Simulation summary

1. RbKH2S2O6 (space group P1): PBEsol volume 14.2 Å³ per atom
2. rhombohedral In2CoNiSb2 (space group R3m): BEEF-vdW volume 20.7 Å³ per atom
3. trigonal Pb3SrTa2Se9 (space group P-3m1): HSE06 volume 31.5 Å³ per atom
4. tetragonal Tl5AgO2Te (space group P4/mmm): TPSS volume 29.9 Å³ per atom
5. orthorhombic GaAsO4 (space group C2221): SCAN0 volume 15.0 Å³ per atom [observed: GaAsO4 (P3121): volume = 13.63 Å³/atom (293 K, diffraction)]
6. SrMgHg2In2 (space group P-3m1): MS1 volume 26.1 Å³ per atom
7. triclinic Sr4Ca4Mg3Ag (space group P1), at 2 GPa: PET-OMAD-S (machine-learned potential) (remark: doubtful: the cells may differ in a second way, such as a distortion that only some of them made, so their differences needn't come from the stated change) volume 33.3 Å³ per atom
8. hexagonal Kr (space group P63/mmc), -1% uniaxial strain along [1-100]: r2SCAN+D3(BJ) volume 46.1 Å³ per atom
9. CaMgAg2Au3 (space group C2): N12 volume 19.3 Å³ per atom
10. monoclinic CdHgS2 (space group P21): MACE-MPA-0 (machine-learned potential) volume 26.7 Å³ per atom
11. hexagonal BaTaO3 (space group P63/mmc): PBEsol volume 13.9 Å³ per atom
12. LuBiO4 (space group P21/c), +1% uniaxial strain along [001]: r²SCAN volume 13.2 Å³ per atom
13. monoclinic CuSn2Sb3 (space group Cc), at 4 GPa: PBEsol volume 29.1 Å³ per atom
14. Ti4VIn3 (space group I4/mmm), +3% uniaxial strain along [100]: HSE06 volume 17.9 Å³ per atom
15. Gd2Mo2O7 (space group C2/m): PBEsol volume 15.5 Å³ per atom
16. Ta2Pb (space group I4/mmm): r2SCAN+SOC volume 19.7 Å³ per atom
17. monoclinic FrCsAu6Se4 (space group C2/m), +0.8% biaxial strain in the (010) plane: HSE06 volume 35.1 Å³ per atom
18. rhombohedral Ti2V2C3 (space group R3m): PET-OMat-S (machine-learned potential) volume 10.7 Å³ per atom
19. ZrMn2Pd9 (space group P4/mmm), +1.2% uniaxial strain along [100]: PBEsol volume 14.8 Å³ per atom
20. YRu2Cd3 (space group P6/mmm), at 10 GPa: HISS volume 18.4 Å³ per atom
21. tetragonal Co5Al4Pb (space group P4/mmm): r²SCAN (remark: doubtful) volume 12.6 Å³ per atom
22. HfAgZn2 (space group Fm-3m): MACE-MPA-0 (machine-learned potential) volume 16.8 Å³ per atom
23. hexagonal BaPt3Cu2 (space group P6/mmm), -1.2% uniaxial strain along [0001]: LDA volume 17.1 Å³ per atom
24. orthorhombic K2CdGeSe3S (space group Cmm2): PET-OMat-S (machine-learned potential) volume 28.3 Å³ per atom